HSE06@PBE gives sinoite (disilicon dinitride oxide) (+2% uniaxial strain along [010]) a theoretical electronic band gap of 6.36 eV. PBE+D3 predicts that Cs2BaPbBr6 (P4/mmm) (on the lattice of Cs2BaPbI6) has a theoretical electronic band gap of 2.40 eV. r²SCAN gives ordered TiW₀.₅Mo₀.₅C₂ (No. 12) (+3% biaxial strain in the (001) plane, other dimensions held) a theoretical electronic band gap of 0.00 eV. Experimentally, unstrained LaAgSb2 (P4/nmm) has a band gap of 0 eV (a metal, no gap). LDA predicts that LaAgSb2 (P4/nmm) (-1.2% biaxial strain in the (100) plane) has a theoretical electronic band gap of 0.00 eV. PBEsol predicts that ordered W₀.₅Mo₀.₅Al₅ (No. 149) (+4.5% shear strain between [11-20] and [1-100]) has a theoretical electronic band gap of 0.00 eV. Measurements on La2O3 (P-3m1) at ambient pressure find a band gap of 5.5 eV (optical edge). GW (G0W0 from PBE) gives hexagonal La2O3 (P-3m1) (at 3 GPa) a theoretical electronic band gap of 5.17 eV. PBE predicts that Li₅TaO₅ (No. 12) (+0.8% uniaxial strain along [100]) has a theoretical electronic band gap of 3.74 eV. PBEsol predicts that half-Heusler MgAuSn (at 4.5 GPa) has a theoretical electronic band gap of 0.00 eV. PBE gives Pd4SiGe3 (I4mm) (-0.8% uniaxial strain along [100]) a theoretical electronic band gap of 0.00 eV. HSE06@PBE gives InNbC₂ (No. 186) (-1.2% biaxial strain in the (11-20) plane) a theoretical electronic band gap of 1.11 eV. HSE06@PBE predicts that Ga3AlP3As (Cm) has a theoretical electronic band gap of 2.10 eV. HSE06@PBE predicts that Ba3AlAs3 (Cmce) (+0.75% shear strain between [010] and [001]) has a theoretical electronic band gap of 1.28 eV. GW (G0W0 from PBE) predicts that Ge₂As₂Te₅ (No. 164) has a theoretical electronic band gap of 0.40 eV. RPBE+U gives rhodochrosite (MnCO3) (R-3c) (remark: not the ground state) a theoretical electronic band gap of 3.57 eV. PBE+D4 gives La2SSe2 (P-6m2) a theoretical electronic band gap of 1.03 eV. When MgO (Fm-3m) is measured, the band gap is 7.7 eV (direct, optical). HSEsol predicts that B1 magnesium oxide has a theoretical electronic band gap of 6.11 eV. PBE0@PBE gives HfSn₃S₈ (No. 166) a theoretical electronic band gap of 2.22 eV. Measurements on ZnGeN2 (Pna21) find a band gap of 3.4 eV (direct). PBEsol predicts that zinc germanium nitride (No. 166) has a theoretical electronic band gap of 0.74 eV. In the lab, Cs2O (R-3m) shows a band gap of 2.0 eV. HSE06@PBE gives anti-CdCl2-type cesium oxide (No. 166) a theoretical electronic band gap of 2.29 eV. Measurements on unstrained MgGeO3 (Pbca) find an optical gap of 5.68 eV (polycrystal, 295 K, diffuse reflectance). LDA gives magnesium metagermanate ilmenite (+1.5% uniaxial strain along [11-20], other dimensions held) a theoretical electronic band gap of 4.00 eV. In experiments on LiF (Fm-3m), the band gap is 13.7 eV (single crystal, direct). GW (G0W0 from LDA) predicts that LiF (Fm-3m) has a theoretical electronic band gap of 13.57 eV. PBE predicts that ScY₃O₆ (No. 146) (on the lattice of ScIn3O6) has a theoretical electronic band gap of 4.79 eV. PBEsol gives PbSiS₄ (No. 82) a theoretical electronic band gap of 0.85 eV. revPBE predicts that LaMn2Si2 (I4/mmm) (-3% biaxial strain in the (001) plane) has a theoretical electronic band gap of 0.00 eV. When AgAlO2 (R-3m) is measured, the band gap is 3.2 eV (3-layer polytype, powder, diffuse reflectance). PBEsol gives silver aluminate (No. 166) a theoretical electronic band gap of 0.91 eV. HSE06@PBE gives ordered NaTa₀.₅Nb₀.₅O₃ (No. 146) a theoretical electronic band gap of 4.56 eV. PBE0@PBE predicts that ordered K₀.₅Li₀.₅TaO₃ (No. 5) (+2% biaxial strain in the (010) plane) has a theoretical electronic band gap of 6.84 eV. LDA gives Sn₃ZnO₄ (No. 160) (remark: doubtful: the k-points may have missed a band edge, or a crossing of bands) a theoretical electronic band gap of 1.08 eV. PBE predicts that Sc₂ZrAs₂S₂ (No. 47) has a theoretical electronic band gap of 0.00 eV. RPBE gives AuPb2Si2 (Aea2) a theoretical electronic band gap of 0.00 eV. GW (G0W0 from PBEsol) predicts that zinc chloride (No. 166) (at 1 GPa) has a theoretical electronic band gap of 6.22 eV. PBE predicts that PdRuSi2 (P21/m) (+1% biaxial strain in the (001) plane) has a theoretical electronic band gap of 0.00 eV.